DFT results

According to DFT (LDA), Li₂CrO₃ (#12) (remark: not the ground state) has a cell volume per atom of 8 Å^3/atom.
At the MACE-MPA-0+D3(BJ) (machine-learned potential) level, GaB₃N₂P₂ (#44) (+0.8% biaxial strain in the (010) plane) (remark: doubtful: it relaxed to a cell whose proportions differ from the given one's by over 8%; without LO-TO splitting) shows a highest phonon wavenumber at q = 0 (without LO–TO splitting) of 1079 cm-1.
At the PET-OMat-S (machine-learned potential) level, delta-WN (#187) (on the lattice of WC) shows a B_0 of 332 GPa. Experiment gives unstrained WN (P-6m2) a bulk modulus of 342 GPa (powder, hydrostatic volume compression).
At the DFT-r2SCAN level, Hf₃Si₃N₈ (#44) (remark: doubtful) shows a direction-averaged hole mass m_h (harmonic mean) of 2.013 m_e.
According to DFT-PBE, a 2D sheet of BiTeI (+1.5% biaxial strain in its plane) (remark: doubtful) has an E_vac − E_CBM of 4.3 eV.
According to DFT-PBEsol, NbCoCu (#74) has a total magnetic moment per atom of 0.1 μB/atom.
According to DFT (LDA), ordered Sc₀.₅In₀.₅N (#123) (+3.6% uniaxial strain along [110]) has a softest optical mode frequency at q = 0 (negative if unstable) of -83.04 cm-1.
At the DFT-PBEsol level, In4SbAs3 (P-43m) (+2.25% shear strain between [110] and [001]) shows a mean nearest-neighbor separation of 2.666 Å, a minimum distance from In to its nearest neighbors of 2.650 Å and a longest In–neighbour distance in the first coordination sphere of 2.782 Å.
According to DFT-HSE06, LiBiTi₂O₆ (#146) (-2% biaxial strain in the (0001) plane) has a calculated min. direct gap of 4.191 eV.
According to DFT (LDA), IrAgCd₄Al₂ (#160) has a density of states N(E) averaged over approximately E_F ± 0.2 eV of 0.371 states/eV per atom.
According to HSE06@PBE, TeSe₅ (#5) (+2.4% biaxial strain in the (001) plane) has a calculated energy band gap of 0.9 eV.
According to GW (G0W0 from PBE), wurtzite MgO (+5.4% shear strain between [1-100] and [0001]) has a calculated min. direct gap of 5.444 eV. Experimentally, unstrained MgO (Fm-3m) has a band gap of 7.8 eV.
At the WC level, a 2D sheet of ordered ReS₀.₅Se₁.₅ (on the lattice of W2SSe3) shows a density of states N(E) averaged over approximately E_F ± 0.2 eV of 0.357 states/eV per atom.
At the DFT (LDA) level, CrTiN₂ (#123) shows a total magnetic moment per atom of 0.6 μB/atom.
At the MACE-MPA-0 (machine-learned potential) level, VHf₂IrO₈ (#44) (at 10 GPa) shows a cell volume per atom of 11 Å^3/atom.
According to DFT-PBE, ScAlO₃ (#140) has an a-axis length of 5.158 Å, a c-axis lattice parameter of 7.184 Å, a calculated density of 4.168 g/cm³ and a mean nearest-neighbor separation of 1.921 Å. In experiments on ScAlO3 (perovskite, Pnma), the density is 4.28 g/cm³.